DFT results

crystal  symmetry  case  functional  remark  result  measured
SnFe3  -  slab model of the (0001) surface, ~8 Å thick  PBEsol  -  magnetization M 1.7 μB/atom  -
Ni2FeMn  I-4m2, tetragonal  (100)-oriented surface, 7.0 Å slab  MEAM (force field)  not the ground state  E_surf 2.0 J m-2  -
CoRuSi2Sb2  R3m, rhombohedral  neutral Ru monovacancy (V_Ru), 24 atoms per supercell, pure elements as reference  PBEsol  -  defect formation enthalpy ΔHf 0.6 eV  -
cesium hexafluoroniobate  R-3, rhombohedral  (11-20)-oriented surface, 12.0 Å slab  PBEsol  -  ionization potential (IP) 9.5 eV  -
Mn2P2As3BrCl2  Cm, monoclinic  -  vdW-DF-cx  -  average DOS within approximately ±0.4 eV of the Fermi level 0.223 states/eV per atom; spin polarization near the Fermi level 17.79 %; maximum spin magnetic moment on a single atom 4.039 μB  -
tetragonal scheelite bismuth vanadate  -  Ge-on-Bi substitution (Ge_Bi), substitution level 1/4  PBEsol  -  energy of substitution 1.8 eV  -
Os  P63/mmc  (10-11) surface, 12.5 Å film  revPBE  doubtful: it includes the strain energy of another functional's geometry  E_surf 3.3 J m-2  -
GaZr2  I4/mcm, tetragonal  neutral Ga monovacancy (V_Ga), 24-site supercell  optB88-vdW  -  average DOS within approximately ±0.4 eV of the Fermi level 1.025 states/eV per atom  -
SnHgSeTe  R3m  sheet, 2 layers  PBE+D3(BJ)  -  energy of cleavage 0.4 J m-2  -
pyrite-type iridium oxide  -  (001)-oriented surface, 12.2 Å slab  SevenNet-0 (machine-learned potential)  -  E_surf 1.0 J m-2  -
Al4P3As  Cm, monoclinic  (010)-oriented surface, 9.8 Å slab  MS2  doubtful: it includes the strain energy of another functional's geometry  E_surf 1.0 J m-2  -
Al2In2Se3S3  C2, monoclinic  -  PET-MAD-S 1.6 (machine-learned potential)  -  enthalpy of formation -0.9 eV per atom  -
Ga2TeSe  R3m, rhombohedral  As-on-Se substitution (As_Se), (0001) biaxial strain ε∥ = -0.5% (ordered-cell indexing), 25% As  r2SCAN+D3(BJ)-ATM  -  calculated largest eigenvalue gap in the neighborhood of the Fermi level 0.523 eV; calculated energy of the lowest unoccupied state relative to the highest occupied state 0.000 eV  GaTe0.5Se0.5 (alloy, monoclinic, C2/m): band gap = 1.8 eV (nanostructure, photoluminescence)
VHfO4  I4_1md, tetragonal  (110)-oriented surface, 4.7 Å slab  PBE  -  ionization potential (IP) 4.8 eV  -
wurtzite GaP  P63mc  -  PBEsol  -  a-axis lattice constant 3.833 Å; c-axis lattice parameter 6.319 Å; calculated density 4.160 g cm⁻³; ⟨dNN⟩ 2.352 Å; mean interatomic distance between phosphorus and its 4 nearest neighbouring atoms 2.355 Å  GaP (F-43m): density = 4.13 g/cm³ (theoretical density); GaP (P63mc): a = 3.839, c = 6.34 Å (nanostructure, powder X-ray diffraction)
GaInN2  R-3m, rhombohedral  (10-10)-oriented surface, 3.7 Å slab  PBE  -  ⟨dNN⟩ 2.043 Å; slab thickness between the outermost nuclei 3.755 Å; shortest interatomic distance 1.936 Å  -
Mo3TiCN3  P3m1, trigonal  neutral Mo monovacancy (V_Mo) (site 3 of 3), 32 atoms per supercell, pure elements as reference  PET-OMAD-S (machine-learned potential)  -  defect formation enthalpy ΔHf 2.4 eV  -
TaBiN2S  P-6m2, hexagonal  Si-on-Bi substitution (Si_Bi), substitution level 1/6  PBEsol  -  energy of substitution -3.0 eV  -
tetrairon nitride  Pm-3m, cubic  O-on-N substitution (O_N), 12.5% O substitution  PBEsol  -  a-axis lattice constant 3.728 Å; average nearest-neighbor distance at the 6-coordinate dopant site 1.889 Å; volume change per atom 2.308 %  -
L11 PtCo  -  (11-20)-oriented surface, 5.4 Å slab  PBE  -  ⟨dNN⟩ 2.505 Å; slab thickness between the outermost nuclei 4.019 Å; shortest interatomic distance 2.455 Å  -
Si2CGe  R3m, rhombohedral  vanadium-on-Si substitution (3-fold site), substitution level 1/14  PET-OMat-S (machine-learned potential)  -  energy of substitution -0.3 eV  -
antifluorite lithium selenide  -  (110)-oriented surface, 17.0 Å slab  PBE+D3(BJ)  -  EA 2.2 eV  -
SnSi2Ge3  Cm, monoclinic  neutral antisite Sn on the Si sublattice (Sn_Si) (next to 2 Ge, 1 Si and 1 Sn), 36-site supercell  PBEsol  -  calculated energy of the lowest unoccupied state relative to the highest occupied state 0.154 eV  -
Ni2PdPt  Pmmm, orthorhombic  (110)-oriented surface, 4.3 Å slab  PBE  -  magnetization M 0.6 μB/atom  -